With HSE06, we obtain for orthorhombic Ag₂ScF₅ (Immm, no. 71) a calculated direct gap E_g,dir of 3.602 eV.
Calculations on RbCa2Cl5 (Immm) (at 3 GPa) with r2SCAN yield a maximum first-shell bond length around rubidium of 3.436 Å and a volumetric strain of -8.366 %.
Calculations on orthorhombic CaLaRu₄P₄ (Cmmm, no. 65) with r2SCAN+SOC yield an average volume per atom of 17.3 Å^3/atom.
Calculations on PbMg3SeTe3 (Pmm2) with HSE06 yield a formation energy per atom of -0.88 eV per atom.
With HSE12, we obtain for orthorhombic TiPd₃Au₂ (Cmmm, no. 65) an average DOS within approximately ±0.2 eV of the Fermi level of 0.313 states/eV per atom.
Calculations on rhombohedral Ti₂Pt₂GeC (R3m, no. 160) with PET-OMAD-S (machine-learned potential) yield a formation energy per atom of -0.13 eV per atom.
Calculations on MgCdZn2S4 (Cm) (+2.4% biaxial strain in the (001) plane, other dimensions held) with r2SCAN+SOC yield a strain-induced change in total energy of 11.25 meV atom⁻¹ and a mean in-plane stress σ_∥ (positive = tensile) of 3.302 GPa.
With PET-OMat-S (machine-learned potential), we obtain for tetragonal Zr₃W₂ (I4/mmm, no. 139) (remark: without LO-TO splitting) a maximum zone-center phonon frequency (no LO-TO splitting) of 200 cm⁻¹.
With MACE-MPA-0 (machine-learned potential), we obtain for Y2ZrP3 (I4/mmm) an isotropic shear modulus μ (Hill approximation) of 73.77 GPa, a VRH-averaged elastic modulus E of 179.1 GPa, a single-crystal elastic constant C11 of 192.3 GPa, a single-crystal elastic constant C12 of 88.86 GPa, a single-crystal elastic constant C13 of 28.09 GPa and a single-crystal elastic constant C33 of 264.0 GPa.
With r2SCAN, we obtain for K2LaBiTe4 (P2/m) a lowest optical-branch frequency at the BZ center (negative for an imaginary mode) of 34.05 cm⁻¹, a one-third of the trace of the high-frequency dielectric tensor of 7.357 and a polarization-averaged long-wavelength refractive index of 2.712.
Calculations on trigonal bismuth sulfoiodide (P3m1, no. 156) with HSE06+D3(BJ) yield an average volume per atom of 30.8 Å^3/atom. Experiment gives BiSI (Pnma) a volume of 29.62 Å³/atom (diffraction).
Calculations on tetragonal tristrontium aluminate (I4/mmm, no. 139) with r2SCAN+rVV10 yield an average volume per atom of 12.8 Å^3/atom.
With evGW0@PBEsol, we obtain for orthorhombic NaBiHf₂O₆ (Imm2, no. 44) (uniaxial [001] strain of +1%) a calculated direct gap E_g,dir of 4.768 eV.
With HSE06+BSE, we obtain for monoclinic SiSSe (Cc, no. 9) (using the GeSSe cell parameters) a binding energy of the lowest zero-momentum exciton of 0.474 eV, an excitation energy of the lowest-lying bright excitonic state of 3.350 eV and a n_BSE(589 nm) of 2.563.
Calculations on orthorhombic Ag₄Zn₂InGa (Cmmm, no. 65) with r2SCAN yield a mean Ga–neighbor distance (12 nearest neighbors) of 2.877 Å.
Calculations on tetragonal BaPtSnGe₂ (I4mm, no. 107) with BEEF-vdW yield a calculated energy band gap of 0.00 eV.
With r2SCAN+SOC, we obtain for gold (uniaxial [001] strain of -3%) (remark: doubtful: the k-mesh, or the interpolation on it, may be too coarse) a strain-induced change in total energy of -0.366 meV atom⁻¹ and a uniaxial stress σ (positive in tension) of -0.538 GPa.
Calculations on NaLi2P (Fm-3m) with PBEsol yield a total (electronic + ionic) dielectric constant of 15.1.
Calculations on trigonal Hf₂O (P-3m1, no. 164) (using the Ti₂O cell parameters) with r2SCAN yield a mean nearest-neighbour (NN) spacing of 2.142 Å and a mean Hf-site bond distance (CN = 3) of 2.142 Å.
With PBEsol, we obtain for rhombohedral InScAl₃N₅ (R3m, no. 160) a bulk modulus B of 170 GPa.
With PBEsol, we obtain for tetragonal BaCa₂LaNi (P4/mmm, no. 123) an average volume per atom of 35.3 Å^3/atom.
Calculations on NaLiV2S4 (P-3m1) with LDA (VWN) yield a directionally averaged hole effective mass (harmonic mean) of 1.037 mₑ.
With PBEsol, we obtain for γ-tellurium dioxide (P2₁2₁2₁, no. 19) (-3.6% strain along the [100] axis, no transverse cell relaxation) a lowest optical-branch frequency at the BZ center (negative for an imaginary mode) of 58.53 cm⁻¹, a one-third of the trace of the high-frequency dielectric tensor of 5.738 and a polarization-averaged long-wavelength refractive index of 2.395. Experimentally, unstrained TeO2 (alpha, tetragonal paratellurite, P41212) has an electronic permittivity of 5.38 (single crystal, along c, 300 K, FT-IR reflectance). Experimentally, unstrained TeO2 (phase not stated) has a refractive index of 2.26 (at 633 nm, circularly polarised light).
Calculations on cubic Pt₆CuSb (Fm-3m, no. 225) with r2SCAN (remark: doubtful: the average over energy may be far from the value at the Fermi level itself, and can even change the other way) yield an average DOS within approximately ±0.2 eV of the Fermi level of 0.692 states/eV per atom.
Calculations on monoclinic In₃AlN₂Sb₂ (Pm, no. 6) with r2SCAN yield an average volume per atom of 20.5 Å^3/atom.
Calculations on monoclinic CoNi₃Ag₂ (P2/m, no. 10) with PBEsol yield a bulk modulus B of 174 GPa.
Calculations on rhombohedral Pb₂SnI₆ (R-3m, no. 166) with r2SCAN yield a directionally averaged hole effective mass (harmonic mean) of 2.327 mₑ.
With PBEsol, we obtain for trigonal MgBe₂N₂ (P-3m1, no. 164) a single-crystal elastic constant C33 of 421.0 GPa, a single-crystal elastic constant C44 of 162.4 GPa, a Poisson's ratio (Voigt–Reuss–Hill average) of 0.153, a longitudinal acoustic velocity (polycrystalline average) of 11.75 km/s, a polycrystalline shear wave velocity of 7.520 km/s and a Debye temperature (elastic) of 1252 K.
Calculations on Mn5Al3 (Im-3m) with r2SCAN+rVV10 yield an average volume per atom of 13.9 Å^3/atom.
With optPBE-vdW, we obtain for monoclinic Bi₂OSeCl₂ (Cm, no. 8) an average volume per atom of 26.1 Å^3/atom.
Calculations on hexagonal Ni₂Sn₃ (P6₃/mmc, no. 194) with r2SCAN yield a bulk modulus B of 107 GPa.
With vdW-DF2, we obtain for rhombohedral MgZr₂N (R3m, no. 160) an average DOS within approximately ±0.2 eV of the Fermi level of 0.718 states/eV per atom and an average Fermi velocity of 3.020 10⁵ m/s.